DFT results

Formula, Symmetry, Method, Result, experiment
GeZrN2, P4/mmm, PBEsol, D_calc 6.735 g/cm3; mean nearest-neighbor separation 2.267 Å; unit-cell parameter a 3.206 Å; length of lattice vector c 4.604 Å; avg. NN distance at the Ge site (6 neighbors) 2.278 Å, -
tetragonal Co₂Ge₂Y, "I4/mmm, tetragonal", PBEsol, D_calc 7.665 g/cm3; mean nearest-neighbor separation 2.451 Å; unit-cell parameter a 3.904 Å; length of lattice vector c 10.01 Å; avg. NN distance at the Y site (16 neighbors) 3.108 Å, "a = 3.97, c = 10.06 Å (ThCr2Si2-type tetragonal, 300 K, powder x-ray diffraction)"
rhombohedral B₃Ta₄, "R3m, rhombohedral", PBE, D_calc 13.43 g/cm3; mean nearest-neighbor separation 2.254 Å; unit-cell parameter a 3.264 Å; length of lattice vector c 30.41 Å; avg. NN distance at the B site (6 neighbors) 2.278 Å, -
niobium iron antimonide half-Heusler, -, PBE, D_calc 8.518 g/cm3; mean nearest-neighbor separation 2.578 Å; unit-cell parameter a 5.953 Å; avg. NN distance at the Nb site (4 neighbors) 2.578 Å, "a = 5.953 Å (polycrystal, X-ray diffraction)"
RbFe2O6, Fd-3m, PBEsol, D_calc 4.395 g/cm3; mean nearest-neighbor separation 1.945 Å; unit-cell parameter a 9.605 Å; avg. NN distance at the Fe site (6 neighbors) 1.820 Å, -
indium monotelluride-II, -, PBE, D_calc 6.480 g/cm3; mean nearest-neighbor separation 3.143 Å; unit-cell parameter a 6.287 Å; avg. NN distance at the In site (6 neighbors) 3.143 Å, "a = 6.177 Å (298 K); InTe (tetragonal, I4/mcm): density 6.29 g/cm³"
In2GaTlSb4, Pm, PBEsol, D_calc 6.136 g/cm3; mean nearest-neighbor separation 2.746 Å; unit-cell parameter a 6.456 Å; b lattice parameter 4.555 Å; length of lattice vector c 9.119 Å; conventional unit-cell parameter β 90.01 °, -
fluorite-type PtGa2, Fm-3m, PBE, D_calc 10.24 g/cm3; mean nearest-neighbor separation 2.602 Å; unit-cell parameter a 6.009 Å; avg. NN distance at the Ga site (4 neighbors) 2.602 Å, "a = 5.931 Å (polycrystal, Guinier powder XRD)"